{"formula": "BiAsS4", "sg": "I41/a", "xc": "SevenNet-l3i5 (machine-learned potential)", "remark": "without LO-TO splitting", "ω_max(Γ) [cm⁻¹]": 336}
{"formula": "rock-salt LaP", "sg": "Fm-3m", "xc": "PW91", "remark": "without LO-TO splitting", "ω_max(Γ) [cm⁻¹]": 160}
{"formula": "ordered Zr1.5Ti1.5C2", "sg": "P3m1", "xc": "MACE-MPA-0 (machine-learned potential)", "remark": "without LO-TO splitting", "ω_max(Γ) [cm⁻¹]": 584}
{"formula": "AuIn", "sg": "P4/mmm", "xc": "DFT (PBEsol)", "remark": "without LO-TO splitting", "ω_max(Γ) [cm⁻¹]": 96}
{"formula": "cubic CTi", "xc": "DFT-LDA", "remark": "without LO-TO splitting", "ω_max(Γ) [cm⁻¹]": 552}
{"formula": "ordered WSe0.25S1.75", "sg": "R3m", "case": "+0.5% biaxial strain in the (0001) plane", "xc": "PBE+D3(BJ)", "remark": "without LO-TO splitting", "ω_max(Γ) [cm⁻¹]": 424}
{"formula": "zinc-blende NSc", "xc": "rSCAN", "remark": "without LO-TO splitting", "ω_max(Γ) [cm⁻¹]": 501, "measured": "NSc (Fm-3m): highest zone-centre phonon 340.7 cm⁻¹ (film, spectroscopic ellipsometry)"}
{"formula": "ordered Hf0.5Zr0.5O2", "sg": "P-4m2", "case": "at 4 GPa", "xc": "CHGNet 0.3.0 (machine-learned potential)", "remark": "without LO-TO splitting", "ω_max(Γ) [cm⁻¹]": 632}
{"formula": "B2 CoFe", "sg": "Pm-3m", "xc": "CHGNet 0.3.0 (machine-learned potential)", "remark": "without LO-TO splitting", "ω_max(Γ) [cm⁻¹]": 193}
{"formula": "Hg3S2Se", "sg": "P3m1", "xc": "Stillinger-Weber (force field)", "remark": "without LO-TO splitting", "ω_max(Γ) [cm⁻¹]": 344}
{"formula": "CCa2Hg2Te", "sg": "P-6", "xc": "PET-OMat-S (machine-learned potential)", "remark": "without LO-TO splitting", "ω_max(Γ) [cm⁻¹]": 273}
{"formula": "ordered Ge0.75Si0.25", "sg": "R3m", "xc": "PET-OMat-S (machine-learned potential)", "remark": "without LO-TO splitting", "ω_max(Γ) [cm⁻¹]": 382}
{"formula": "SiGe7", "sg": "P-43m", "case": "+2% biaxial strain in the (110) plane", "xc": "Tersoff (force field)", "remark": "without LO-TO splitting", "ω_max(Γ) [cm⁻¹]": 403}
{"formula": "As2In3P", "sg": "Imm2", "xc": "r²SCAN+D3(BJ)", "remark": "without LO-TO splitting", "ω_max(Γ) [cm⁻¹]": 316}
{"formula": "GeBi2Se2Te2", "sg": "Imm2", "xc": "PET-OMat-S (machine-learned potential)", "remark": "without LO-TO splitting", "ω_max(Γ) [cm⁻¹]": 184}
{"formula": "Mo3RuSi8", "sg": "Cmmm", "xc": "PET-OMat-S (machine-learned potential)", "remark": "without LO-TO splitting", "ω_max(Γ) [cm⁻¹]": 424}